Calculated properties

RbLiS (space group P4/nmm) was studied in r2SCAN, where its elastic shear modulus equals 16.3 GPa, its modulus of elasticity equals 40.8 GPa, its transverse contraction ratio equals 0.25, its mass density equals 2.93 g/cm3, its bulk modulus under hydrostatic loading equals 27.1 GPa and its A_U equals 0.58. BaCa2Pd (space group Cmcm) was studied in r2SCAN, where its elastic shear modulus equals 10.0 GPa, its modulus of elasticity equals 25.9 GPa, its transverse contraction ratio equals 0.29, its mass density equals 3.71 g/cm3, its bulk modulus under hydrostatic loading equals 19.5 GPa and its A_U equals 0.62. Within r2SCAN, SrGeRuO₆ (space group P3̄1c) is found to have an elastic shear modulus of 39.5 GPa, a modulus of elasticity of 105 GPa, a transverse contraction ratio of 0.33, a mass density of 4.96 g/cm3, a bulk modulus under hydrostatic loading of 96.1 GPa and an A_U of 2.2. Within r2SCAN, Ca3Rh7B2 (space group R-3m) is found to have an elastic shear modulus of 56.6 GPa, a modulus of elasticity of 150 GPa, a transverse contraction ratio of 0.33, a mass density of 7.67 g/cm3, a bulk modulus under hydrostatic loading of 144 GPa and an A_U of 0.61. Within r2SCAN, La₆MgGa (space group I4/mmm) is found to have an elastic shear modulus of 17.3 GPa, a modulus of elasticity of 43.8 GPa, a transverse contraction ratio of 0.26, a mass density of 5.69 g/cm3, a bulk modulus under hydrostatic loading of 30.9 GPa and an A_U of 2.9. Within r2SCAN+U, Mn₃Cr₃O₈ (space group C2/m) is found to have an elastic shear modulus of 60.0 GPa, a modulus of elasticity of 162 GPa, a transverse contraction ratio of 0.35, a mass density of 4.90 g/cm3, a bulk modulus under hydrostatic loading of 181 GPa and an A_U of 0.57. Within r2SCAN+rVV10, KTh2Se6 (space group Immm) is found to have an elastic shear modulus of 24.8 GPa, a modulus of elasticity of 62.6 GPa, a transverse contraction ratio of 0.26, a mass density of 6.34 g/cm3, a bulk modulus under hydrostatic loading of 40.3 GPa and an A_U of 1.3. Ba₂PdPt₃Ge₄ (space group P4̄m2) was studied in r2SCAN, where its elastic shear modulus equals 32.3 GPa, its modulus of elasticity equals 86.8 GPa, its transverse contraction ratio equals 0.34, its mass density equals 9.98 g/cm3, its bulk modulus under hydrostatic loading equals 91.8 GPa and its A_U equals 0.90. ZrCoNi₂ (space group P4/mmm) was studied in r2SCAN, where its elastic shear modulus equals 94.3 GPa, its modulus of elasticity equals 241 GPa, its transverse contraction ratio equals 0.28, its mass density equals 8.68 g/cm3, its bulk modulus under hydrostatic loading equals 180 GPa and its A_U equals 0.32. Y2BiO2 (space group I4/mmm) was studied in r2SCAN, where its elastic shear modulus equals 36.0 GPa, its modulus of elasticity equals 93.2 GPa, its transverse contraction ratio equals 0.30, its mass density equals 6.89 g/cm3, its bulk modulus under hydrostatic loading equals 74.5 GPa and its A_U equals 1.0. Within r2SCAN, Y₃Rh₂PtIn₃ (space group P6̄2m) is found to have an elastic shear modulus of 30.9 GPa, a modulus of elasticity of 84.6 GPa, a transverse contraction ratio of 0.37, a mass density of 8.74 g/cm3, a bulk modulus under hydrostatic loading of 107 GPa and an A_U of 0.75. Within r2SCAN, MgNiIrAl (space group F4̄3m) is found to have an elastic shear modulus of 72.4 GPa, a modulus of elasticity of 188 GPa, a transverse contraction ratio of 0.30, a mass density of 9.41 g/cm3, a bulk modulus under hydrostatic loading of 156 GPa and an A_U of 1.6. Within r2SCAN+rVV10, MnZrS₄ (space group P2/m) is found to have an elastic shear modulus of 24.4 GPa, a modulus of elasticity of 60.0 GPa, a transverse contraction ratio of 0.23, a mass density of 3.72 g/cm3, a bulk modulus under hydrostatic loading of 29.2 GPa and an A_U of 4.8. Within r2SCAN, WFe₄Ir (space group F4̄3m) is found to have an elastic shear modulus of 108 GPa, a modulus of elasticity of 280 GPa, a transverse contraction ratio of 0.30, a mass density of 13.3 g/cm3, a bulk modulus under hydrostatic loading of 230 GPa and an A_U of 0.40. HgGaCl₄ (space group P1̄) was studied in r2SCAN+rVV10, where its elastic shear modulus equals 7.2 GPa, its modulus of elasticity equals 18.2 GPa, its transverse contraction ratio equals 0.27, its mass density equals 4.31 g/cm3, its bulk modulus under hydrostatic loading equals 12.7 GPa and its A_U equals 0.44. Ti₂SiAsTe₂ (space group P4̄m2) was studied in r2SCAN+rVV10, where its elastic shear modulus equals 35.7 GPa, its modulus of elasticity equals 87.2 GPa, its transverse contraction ratio equals 0.22, its mass density equals 5.98 g/cm3, its bulk modulus under hydrostatic loading equals 41.1 GPa and its A_U equals 2.9. Within r2SCAN, Sr5Ge2Si (space group I4/mcm) is found to have an elastic shear modulus of 22.9 GPa, a modulus of elasticity of 55.7 GPa, a transverse contraction ratio of 0.22, a mass density of 3.88 g/cm3, a bulk modulus under hydrostatic loading of 32.8 GPa and an A_U of 0.31. Mo₅RhIr₄ (space group P4/mmm) was studied in r2SCAN, where its elastic shear modulus equals 186 GPa, its modulus of elasticity equals 468 GPa, its transverse contraction ratio equals 0.26, its mass density equals 15.3 g/cm3, its bulk modulus under hydrostatic loading equals 324 GPa and its A_U equals 0.71. La₂YBi₃ (space group P3̄m1) was studied in r2SCAN+rVV10, where its elastic shear modulus equals 32.1 GPa, its modulus of elasticity equals 80.6 GPa, its transverse contraction ratio equals 0.26, its mass density equals 7.95 g/cm3, its bulk modulus under hydrostatic loading equals 55.3 GPa and its A_U equals 1.5. Within r2SCAN+rVV10, Cd₂Zn₂Te₃Se (space group C2) is found to have an elastic shear modulus of 19.1 GPa, a modulus of elasticity of 50.8 GPa, a transverse contraction ratio of 0.33, a mass density of 5.73 g/cm3, a bulk modulus under hydrostatic loading of 50.1 GPa and an A_U of 0.88. Within r2SCAN, Sc4Pt3Au (space group R-3m) is found to have an elastic shear modulus of 44.8 GPa, a modulus of elasticity of 122 GPa, a transverse contraction ratio of 0.36, a mass density of 11 g/cm3, a bulk modulus under hydrostatic loading of 141 GPa and an A_U of 0.03. Ti3RhIr2Ga3 (space group P-62m) was studied in r2SCAN, where its elastic shear modulus equals 87.3 GPa, its modulus of elasticity equals 228 GPa, its transverse contraction ratio equals 0.30, its mass density equals 10.4 g/cm3, its bulk modulus under hydrostatic loading equals 192 GPa and its A_U equals 0.15. Sn₆Te₃Se₂S (space group C2/m) was studied in r2SCAN+rVV10, where its elastic shear modulus equals 31.4 GPa, its modulus of elasticity equals 78.3 GPa, its transverse contraction ratio equals 0.25, its mass density equals 6.20 g/cm3, its bulk modulus under hydrostatic loading equals 51.5 GPa and its A_U equals 2.2. Fe₃S (space group I4̄) was studied in r2SCAN, where its elastic shear modulus equals 35.8 GPa, its modulus of elasticity equals 98.8 GPa, its transverse contraction ratio equals 0.38, its mass density equals 6.75 g/cm3, its bulk modulus under hydrostatic loading equals 134 GPa and its A_U equals 0.62. Measurements on Fe3S (I-4) find a shear modulus of 46 GPa (tetragonal, magnetic, powder, 300 K, NRIXS with equation of state), a density of 7.033 g/cm³ (Cr3P type, 298 K) and a bulk modulus of 156 GPa (tetragonal, Cr3P type, 300 K, isothermal, fitted with K' = 3.8, NaCl-B2 pressure scale, X-ray diffraction compression).